## LiCuAl<sub>2</sub>Se<sub>4</sub> in No. 82
PET-OMat-S (machine-learned potential) results
E<sub>f</sub>: -0.9 eV per atom

## MgHfZrPd in No. 99
MS-PBEl results
remark: doubtful: it includes the strain energy of another functional's geometry
E<sub>f</sub>: -0.4 eV per atom

## LaAgO<sub>2</sub> in No. 13
SevenNet-0+D3(BJ) (machine-learned potential) results
E<sub>f</sub>: -2.2 eV per atom

## TaNbCr<sub>4</sub> in No. 216
revTPSS results
remark: doubtful: it includes the strain energy of another functional's geometry
E<sub>f</sub>: -0.1 eV per atom

## LiIrNiGa in No. 216
SevenNet-l3i5 (machine-learned potential) results
E<sub>f</sub>: -0.4 eV per atom

## Ag<sub>2</sub>PbS<sub>3</sub> in No. 36
AM05 results
remark: doubtful: it includes the strain energy of another functional's geometry
E<sub>f</sub>: 0.0 eV per atom

## TiCuAu in No. 191, 2 + 2 superlattice
DFT-PBEsol results
E<sub>f</sub>: -0.2 eV per atom

## CdPbAsP in No. 24, 1 + 1 superlattice
PET-MAD-S 1.6 (machine-learned potential) results
E<sub>f</sub>: 0.0 eV per atom

## Fe<sub>3</sub>Ge in No. 225
DFT (r2SCAN) results
remark: doubtful: it includes the strain energy of another functional's geometry
E<sub>f</sub>: 0.0 eV per atom

## RbGaAsH in P63mc
DFT-PBEsol results
E<sub>f</sub>: -0.4 eV per atom

## MnCoSi in No. 62
DFT (r2SCAN) results
E<sub>f</sub>: -0.5 eV per atom

## VWNi8 in Pmmn, 2 + 2 superlattice
r2SCAN-L results
remark: doubtful: it includes the strain energy of another functional's geometry
E<sub>f</sub>: 0.0 eV per atom

## La2NiPtGe4 in C2/m, 2 + 2 superlattice
hybrid DFT (HSE06) results
E<sub>f</sub>: -1.0 eV per atom

## Ti<sub>4</sub>GeC<sub>2</sub>P in No. 187
DFT (LDA) results
remark: doubtful: it includes the strain energy of another functional's geometry
E<sub>f</sub>: -1.0 eV per atom

## Ti3Nb3Si2 in Pmm2, 1 + 1 superlattice
TPSS results
E<sub>f</sub>: -0.4 eV per atom

## Ba4CuAuAs2 in P4/mmm, 1 + 1 superlattice
DFT-PBEsol results
E<sub>f</sub>: -0.7 eV per atom

## PtAuAl in No. 67, 2 + 2 superlattice
hybrid DFT (HSE06) results
E<sub>f</sub>: -0.6 eV per atom

## ScSbIn<sub>2</sub>O<sub>6</sub> in No. 146, 2 + 2 superlattice
DFT (r2SCAN) results
E<sub>f</sub>: -2.1 eV per atom

## TiNbFe3Pt3 in Pmmm, 2 + 2 superlattice
DFT (r2SCAN) results
remark: doubtful: it includes the strain energy of another functional's geometry
E<sub>f</sub>: -0.5 eV per atom

## Eu<sub>2</sub>Li<sub>2</sub>Te<sub>2</sub>HF in No. 115, 1 + 1 superlattice
mBEEF results
remark: doubtful: it includes the strain energy of another functional's geometry
E<sub>f</sub>: -1.8 eV per atom

## InIr<sub>5</sub> in No. 164
DFT-PBEsol results
E<sub>f</sub>: 0.1 eV per atom

## A15 Mo<sub>3</sub>Ga in No. 223
DFT-PBEsol results
E<sub>f</sub>: -0.2 eV per atom
lab value: formation enthalpy = -66.4 kJ/mol (powder, high-temperature direct synthesis calorimetry)

## Ti2Ir2SiGe in P-6m2
r2SCAN+SOC results
E<sub>f</sub>: -0.8 eV per atom

## Na<sub>2</sub>RhSbSe<sub>4</sub> in No. 11, 2 + 2 superlattice
DFT (LDA) results
remark: doubtful: it includes the strain energy of another functional's geometry
E<sub>f</sub>: -0.6 eV per atom